Simulation summary

With r²SCAN, we obtain for Pt2CdZn in No. 47 an electron-phonon coupling constant λ of 0.154 and an electrons' mean free path at 300 K of 35.10 nm.

With PBEsol, we obtain for L12 TaRh3 in Pm-3m an electron-phonon coupling constant λ of 0.225 and an electrons' mean free path at 300 K of 13.96 nm.

Calculations on In3NAsSb in No. 156 (+1% uniaxial strain along [1-100]) with r²SCAN (remark: doubtful) yield an electron-phonon coupling constant λ of 0.342 and an electrons' mean free path at 300 K of 6.691 nm.

With r²SCAN, we obtain for beta-LiAl in No. 227 (+0.75% biaxial strain in the (110) plane) an electron-phonon coupling constant λ of 0.230 and an electrons' mean free path at 300 K of 13.94 nm.

With PBEsol, we obtain for Ag2Cu3 in No. 12 (on the lattice of Pd2Cu3) an electron-phonon coupling constant λ of 0.124 and an electrons' mean free path at 300 K of 43.08 nm.

With r²SCAN, we obtain for TaV2CN2 in No. 8 an electron-phonon coupling constant λ of 0.509 and an electrons' mean free path at 300 K of 2.772 nm.

With PBEsol, we obtain for Zr3HfCN3 in No. 38 (on the lattice of Zr3NbCN3) an electron-phonon coupling constant λ of 0.496 and an electrons' mean free path at 300 K of 8.223 nm.

With r²SCAN, we obtain for TiAuZn2 in No. 216 (on the lattice of TiPdZn2) an electron-phonon coupling constant λ of 0.499 and an electrons' mean free path at 300 K of 3.955 nm.

With PBEsol, we obtain for V6GeSn in No. 200 (remark: doubtful) an electron-phonon coupling constant λ of 2.269 and an electrons' mean free path at 300 K of 0.831 nm.

With r²SCAN, we obtain for body-centered tetragonal In (+1.6% uniaxial strain along [110], other dimensions held) an electron-phonon coupling constant λ of 1.314 and an electrons' mean free path at 300 K of 6.594 nm. In the lab, unstrained In (I4/mmm) shows an electron–phonon coupling constant of 0.8 (recommended thermodynamic lambda).

Calculations on Nb6CN5 in No. 38 with r²SCAN yield an electron-phonon coupling constant λ of 0.209 and an electrons' mean free path at 300 K of 14.46 nm.

Calculations on Ag in No. 225 (-0.75% biaxial strain in the (110) plane) with r²SCAN yield an electron-phonon coupling constant λ of 0.138 and an electrons' mean free path at 300 K of 50.80 nm. In experiments on unstrained Ag (Fm-3m), the electron–phonon coupling constant is 0.13 (recommended thermodynamic lambda).

With r²SCAN, we obtain for La2ZnSi in No. 225 (on the lattice of La2AgSi) an electron-phonon coupling constant λ of 0.522 and an electrons' mean free path at 300 K of 5.220 nm.

Calculations on Ca2Cu3Ga in No. 8 with r²SCAN yield an electron-phonon coupling constant λ of 0.406 and an electrons' mean free path at 300 K of 4.939 nm.

With r²SCAN, we obtain for Ti2MoSn in No. 40 (remark: doubtful) an electron-phonon coupling constant λ of 1.040 and an electrons' mean free path at 300 K of 0.853 nm.

Calculations on SrMgAgAl2 in No. 44 with r²SCAN yield an electron-phonon coupling constant λ of 0.336 and an electrons' mean free path at 300 K of 10.29 nm.

With r²SCAN, we obtain for Hf2MoAu in No. 225 an electron-phonon coupling constant λ of 0.414 and an electrons' mean free path at 300 K of 5.309 nm.

Calculations on ZrTiV2N2 in No. 6 with r²SCAN yield an electron-phonon coupling constant λ of 0.419 and an electrons' mean free path at 300 K of 3.530 nm.

With r²SCAN, we obtain for rock-salt NbC in Fm-3m (+2% biaxial strain in the (110) plane, other dimensions held) (remark: doubtful) an electron-phonon coupling constant λ of 1.363 and an electrons' mean free path at 300 K of 2.167 nm. As measured, unstrained NbC (rocksalt, Fm-3m) has an electron–phonon coupling constant of 0.848 (single crystal, by McMillan's formula, resistivity and susceptibility with McMillan equation).

With PBEsol, we obtain for Ag2Al in No. 15 an electron-phonon coupling constant λ of 0.330 and an electrons' mean free path at 300 K of 15.57 nm.

Calculations on rock-salt TaC in Fm-3m (+0.8% biaxial strain in the (110) plane) with PBEsol yield an electron-phonon coupling constant λ of 0.801 and an electrons' mean free path at 300 K of 4.443 nm. When unstrained TaC (rock salt, Fm-3m) is measured, the electron–phonon coupling constant is 0.65 (powder, by McMillan's formula, specific heat and Tc with McMillan formula).

With PBEsol, we obtain for Li3Te in No. 221 (on the lattice of Ag3Te) an electron-phonon coupling constant λ of 0.200 and an electrons' mean free path at 300 K of 14.26 nm.

With r²SCAN, we obtain for TiVW2N2 in Imm2 an electron-phonon coupling constant λ of 0.486 and an electrons' mean free path at 300 K of 4.493 nm.

With r²SCAN, we obtain for HfW2ZrSi4 in No. 6 (remark: doubtful) an electron-phonon coupling constant λ of 0.148 and an electrons' mean free path at 300 K of 15.70 nm.

With r²SCAN, we obtain for TiMo6Ga in No. 38 an electron-phonon coupling constant λ of 0.820 and an electrons' mean free path at 300 K of 3.433 nm.

With r²SCAN, we obtain for PtRhCuAl3 in No. 25 an electron-phonon coupling constant λ of 0.427 and an electrons' mean free path at 300 K of 7.007 nm.

With PBEsol, we obtain for Zr2HfC3 in No. 71 an electron-phonon coupling constant λ of 0.172 and an electrons' mean free path at 300 K of 21.94 nm.

With r²SCAN, we obtain for HfV3N4 in Pmm2 an electron-phonon coupling constant λ of 0.702 and an electrons' mean free path at 300 K of 2.031 nm.

Calculations on BaAuInGa2 in No. 44 (on the lattice of BaZnInGa2) with r²SCAN yield an electron-phonon coupling constant λ of 0.492 and an electrons' mean free path at 300 K of 7.902 nm.

With r²SCAN, we obtain for ScPtCu in No. 63 an electron-phonon coupling constant λ of 0.339 and an electrons' mean free path at 300 K of 7.355 nm.

With r²SCAN, we obtain for Ru7Ir in No. 35 an electron-phonon coupling constant λ of 0.450 and an electrons' mean free path at 300 K of 7.805 nm.

With PBEsol, we obtain for IrRh3 in No. 221 an electron-phonon coupling constant λ of 0.394 and an electrons' mean free path at 300 K of 7.322 nm.